Computed values

Crystal	Symmetry	Case	Theory	Remark	Highest Γ-point phonon frequency [cm-1]	observed
NaCaLaF6	P3	-1% equibiaxial strain in (0001)	r2SCAN	without LO-TO splitting	412	-
Hf2PdSi2	Immm	-	r2SCAN	without LO-TO splitting	461	-
Mg2Zn2SSe3	R3m	-	PBEsol	without LO-TO splitting	369	-
Ti3Rh	Fm-3m	-	PBEsol	not the ground state; without LO-TO splitting	217	-
Na2HgSnCl6	R3	-	PBEsol	without LO-TO splitting	230	-
InAl3P2Sb2	Cm	+1% equibiaxial strain in (001)	PBEsol	without LO-TO splitting	416	-
CaLaNi2Si4	Amm2	+3% biaxial strain in the (100) plane	r2SCAN	without LO-TO splitting	381	-
inverse spinel Fe3O4	-	uniaxial [001] strain of +3%, laterally clamped	r2SCAN	without LO-TO splitting	585	unstrained Fe3O4 (magnetite (inverse spinel), Fd-3m): highest zone-centre phonon = 667 cm⁻¹ (micro-Raman)
Hf3Ru2Pt	P4/mmm	at the lattice parameters of Hf3Ru2Ni	PBEsol	without LO-TO splitting	208	-
TlAlS2	C2/c	-	r2SCAN	without LO-TO splitting	499	-
AgSc2AsSe2	I-4m2	on the lattice of AgGa2AsSe2	PBEsol	without LO-TO splitting	329	-
Bi2O2Se	I4/mmm	+1% [001] uniaxial strain	r2SCAN	without LO-TO splitting	434	-
Hg4ZnS3Se2	R3m	at the lattice parameters of Cd4ZnS3Se2	PET-OMAD-S (machine-learned potential)	without LO-TO splitting	316	-
In4Ga3P3As4	R3m	-	PBEsol	without LO-TO splitting	353	-
BaCu2Al	R-3m	-	vdW-DF2	without LO-TO splitting	276	-
Mg2BiSbO6	R-3	-	r2SCAN+D3(BJ)	without LO-TO splitting	671	-
NiSn	Pmmn	-	r2SCAN	without LO-TO splitting	235	-
H3OI	R3m	at the lattice parameters of H3OBr	LDA	doubtful: it relaxed to a cell whose proportions differ from the given one's by over 8%; without LO-TO splitting	2764	-
AgBiOTe	P4/nmm	shear strain of +0.75% between the [001] and [110] directions	SevenNet-l3i5 (machine-learned potential)	doubtful: the differences between the cells may be largely numerical noise or rounding; without LO-TO splitting	354	-
Ta5Cu	Cmmm	-	HSE06	without LO-TO splitting	189	-
AlB3N3P	R3m	-	GFN1-xTB (tight binding)	without LO-TO splitting	1068	-
PtCu2Al2	P3m1	-	PBEsol	without LO-TO splitting	364	-
Na3YP2O8	C2/m	-	PBEsol	without LO-TO splitting	1127	-
Cu2ZnSnS4	I-4	-	HSE12s	without LO-TO splitting	360	highest zone-centre phonon = 352 cm⁻¹ (single crystal, polarised Raman scattering)